Calculated properties

When BiNbZr in I4/mmm, no. 139 is calculated with r²SCAN, the volume per atom is 22.5 A^3/atom. We ran PET-OMat-S (machine-learned potential) on ordered Mg0.75Zn0.25Se0.25Te0.75 in Cm, no. 8 and found that its volume per atom is 31.4 A^3/atom. When zinc blende GaSb in F-43m, no. 216 is calculated with r²SCAN, the volume per atom is 28.8 A^3/atom. When ordered Na1.5Li0.5SrO2 in Cm, no. 8 ((100)-plane biaxial strain: -1%) is calculated with GGA-PBEsol, the volume per atom is 14.3 A^3/atom. We ran rev-vdW-DF2 on VHfB2 in Amm2, no. 38 and found that its volume per atom is 11.0 A^3/atom. When ordered Zr0.5Ti0.5Te2 in P2/m, no. 10 is calculated with HSE06+D3(BJ), the volume per atom is 26.1 A^3/atom. When ScGa2AlN4 in R-3m is calculated with r²SCAN, the volume per atom is 9.6 A^3/atom. We ran r²SCAN on Mg2C3 in Pnnm, no. 58 and found that its volume per atom is 12.5 A^3/atom. When Mg2CdS2Se in R3m, no. 160 (P = 8 GPa) is calculated with GGA-PBEsol, the volume per atom is 21.7 A^3/atom. When ordered KIn0.5Ga0.5H2 in Amm2, no. 38 is calculated with rSCAN, the volume per atom is 19.8 A^3/atom. When AlGa2B2As5 in R3m, no. 160 is calculated with PET-OMat-S (machine-learned potential), the volume per atom is 19.6 A^3/atom. When monoclinic Y2O3 is calculated with SOGGA, the volume per atom is 13.4 A^3/atom. In the lab, Y2O3 (Ia-3) shows a volume of 15.07 Å³/atom (298 K, diffraction). When ordered Sn0.25Ge1.75C in P3m1, no. 156 (uniaxial strain ∥ [11-20]: +1%) is calculated with GGA-PBEsol, the volume per atom is 15.9 A^3/atom. When Cu2BeCl4 in I-42m, no. 121 (P = 8 GPa) is calculated with PET-OMat-S (machine-learned potential), the volume per atom is 17.2 A^3/atom. We ran HISS on ScCdCuS3 in Cm, no. 8 and found that its volume per atom is 22.5 A^3/atom. We ran MACE-MPA-0 (machine-learned potential) on In2Ba3O6 in I4/mmm, no. 139 and found that its volume per atom is 18.1 A^3/atom. As measured, it has a volume of 17.33 Å³/atom (diffraction).